Q: What does DFT (PBEsol) give for PtPd$_4$CoSi$_3$ (space group Pm) (under +2.25% shear between [001] and [010])?
A: The density of states within about 0.2 eV of the Fermi energy is 0.468 states/eV per atom, the spin polarization near the Fermi level is -40.04 %, the highest spin moment of any atom is 0.820 μB, the strain-induced change in total energy is 2.294 meV atom⁻¹ and the shear stress is 2.401 GPa.

Q: What does SevenNet-0 (machine-learned potential) give for YLuO3 (space group R32) (+1% biaxial strain in the (11-20) plane)?
A: The strain-induced change in total energy is 1.854 meV atom⁻¹ and the direction-averaged in-plane stress σ$_{ip}$ (positive for tension) is 2.080 GPa.

Q: What does hybrid DFT (HSE06) give for a two-dimensional crystal of HfZrSn$_2$Se$_8$ (same cell size and shape as HfZrSn$_2$S$_8$)?
A: The calculated bandgap is 1.08 eV.

Q: What does LAK give for Ta$_2$O$_5$ (space group Cmmm) (remark: doubtful: it includes the strain energy of another functional's geometry)?
A: The enthalpy of formation is -3.21 eV/atom.
In experiments on Ta2O5 (phase not stated), the formation enthalpy is -2099.6 kJ/mol.

Q: What does DFT (PBE) give for Ga2Al2NP3 (space group Pm)?
A: The mass density is 3.479 g cm⁻³, the average nearest-neighbor distance ⟨d$_{NN}$⟩ is 2.128 Å, the cell parameter a is 6.379 Å, the unit-cell edge length b is 7.439 Å, the c-axis length is 6.382 Å and the conventional-cell β is 108.8 degrees.

Task: estimate the DFT (PBE) result for Ag2ZnSnS4 (space group I-42m).
Answer: calculated direct band gap 0.320 eV

Q: What does DFT (PBEsol) give for MoN (space group P6$_3$/mmc)?
A: The average volume per atom is 9.8 Å³ per atom.
Measurements on MoN (P63mc) find a volume of 10.01 Å³/atom (diffraction).

Q: What does DFT (PBE) give for LaCo4Sb12 (space group Im-3)?
A: The enthalpy of formation is -0.27 eV/atom.